DFT results

LDA gives hexagonal PaIr3B2 (No. 191) a volume per atom of 13.1 Å3/atom.
r2SCAN gives cubic AcAuPb (No. 216) a volume per atom of 31.6 Å3/atom.
BEEF-vdW predicts that tetragonal SrN2 (No. 139) has a volume per atom of 15.7 Å3/atom.
r²SCAN+rVV10 predicts that tetragonal HgZnGeS4 (No. 82) has a volume per atom of 21.9 Å3/atom.
HSE06+D3 gives ZnInIO6 (P321) a volume per atom of 11.6 Å3/atom.
PBE predicts that trigonal Zr2Bi2P (No. 164) has a volume per atom of 26.2 Å3/atom.
BEEF-vdW predicts that TiFeSi (Ima2) has a volume per atom of 13.0 Å3/atom. As measured, TiFeSi (Ima2) has a volume of 13.23 Å³/atom (diffraction).
r²SCAN+rVV10 predicts that tetragonal Ca4CdO5 (No. 87) has a volume per atom of 13.4 Å3/atom.
r2SCAN predicts that Zr3Al3Si4 (Cmmm) has a volume per atom of 16.8 Å3/atom.
r²SCAN+rVV10 predicts that cubic Hf2ReAu (No. 225) has a volume per atom of 18.1 Å3/atom.
optB86b-vdW predicts that hexagonal BaAs4O6S (No. 191) has a volume per atom of 16.3 Å3/atom.
r²SCAN+rVV10 gives trigonal Pb(IO3)2 (No. 147) a volume per atom of 15.7 Å3/atom.
r2SCAN predicts that cubic Y6Cu16Al7 (No. 225) has a volume per atom of 15.9 Å3/atom.
PBEsol predicts that Y2Rh5B2Sb (P4/mbm) has a volume per atom of 14.5 Å3/atom.
r²SCAN+rVV10 gives NaLiAgTaS4 (I222) a volume per atom of 21.0 Å3/atom.
r²SCAN+rVV10 predicts that hexagonal CsRb2BN2 (No. 194) has a volume per atom of 24.9 Å3/atom.
HSE06+D3 gives tetragonal PbAl2Te4 (No. 121) a volume per atom of 35.0 Å3/atom.
r2SCAN gives rhombohedral Pr2ScPt2 (No. 148) a volume per atom of 24.8 Å3/atom.
r2SCAN predicts that rhombohedral RbZnP3O9 (No. 155) has a volume per atom of 16.0 Å3/atom.
r2SCAN gives hexagonal Pt5Ga (No. 193) a volume per atom of 15.1 Å3/atom.
r²SCAN+U gives orthorhombic BaGd2NiO5 (No. 71) a volume per atom of 14.1 Å3/atom. As measured, BaGd2NiO5 (Immm) has a volume of 14.07 Å³/atom (diffraction).
PBEsol gives orthorhombic Cs2ZnO2 (No. 72) a volume per atom of 21.9 Å3/atom.
r²SCAN+rVV10 predicts that rhombohedral KAgCl3 (No. 167) has a volume per atom of 25.0 Å3/atom.
r2SCAN predicts that tetragonal LaPt2Sn2 (No. 129) has a volume per atom of 22.8 Å3/atom.